Crystal, Symmetry, System, measured, Theory, Remark, Result
Fe2Co5Ni5, "C2/m, no. 12", "neutral H interstitial, calculated in a cell of 36 atoms", -, optPBE-vdW, -, D(E) averaged from about 0.4 eV below to about 0.4 eV above EF 1.040 states/eV per atom; spin polarization around the Fermi energy -58.81 %; total spin moment ms of the cell 49 Bohr magnetons; maximum spin magnetic moment on a single atom 2.660 Bohr magnetons
Sr2Pd2Al(1 0 0) surface, "Fdd2, no. 43", 7.7 Å thin film, -, DFT-r2SCAN, -, surface formation energy 0.91 J m⁻²
orthorhombic magnesium germanium nitride, "Pna21, no. 33", "Cd-on-Mg substitution, dopant: Cd, 12.5%", "MgGeN2 (Pna21): band gap 4.28 eV (film, optical transmittance)", DFT-HSE06, -, computed largest energy gap near the Fermi level 3.850 eV; computed energy gap between occupied and unoccupied states 3.850 eV
CoPt4Ni(1 0 1) surface, "P4/mmm, no. 123", 10.5 Å thin film, -, DFT-r2SCAN, -, D(E) averaged from about 0.2 eV below to about 0.2 eV above EF 0.754 states/eV per atom; spin polarization around the Fermi energy -44.05 %; maximum spin magnetic moment on a single atom 2.285 Bohr magnetons
Y3RhPd2InSn2, Cm, "neutral Pd-on-Y antisite (site 1 of 2), 27-atom cell, from the pure elements", -, DFT-PBEsol, -, E_form 2.28 eV
SrIrSi2Ge, "Fmm2, no. 42", -, -, SCAN, -, D(E) averaged from about 0.4 eV below to about 0.4 eV above EF 0.359 states/eV per atom
Pd2CuIn, P4/mmm, "Li substituting for Cu, 1 in 8", -, DFT-r2SCAN, -, D(E) averaged from about 0.4 eV below to about 0.4 eV above EF 0.240 states/eV per atom
BaPt2As2, "I4/mmm, no. 139", "neutral vacancy on the As sublattice (4-fold site), vs. pure elements, 30 atoms/cell", -, DFT-HSE06, doubtful: it includes the strain energy of another functional's geometry, E_form 1.33 eV
Cu2CrS4, "I-42m, no. 121", "freestanding sheet, number of layers: 2", -, r2SCAN+rVV10, -, cleavage energy Ecl 0.37 J m⁻²
kesterite CZTS, -, "C-on-S substitution, 1/16 substitution", -, r2SCAN+rVV10, doubtful: it includes the strain energy of another functional's geometry, substitution energy E_sub 4.34 eV
YRhBi2(1 0 0) surface, "P4/nmm, no. 129", 6.8 Å thin film, -, DFT-HSE06, -, ionization potential (IP) 4.12 eV
La6Ag5Al(1 0 0) surface, "Cmmm, no. 65", 7.9 Å thin film, -, DFT-PBEsol, -, D(E) averaged from about 0.2 eV below to about 0.2 eV above EF 1.206 states/eV per atom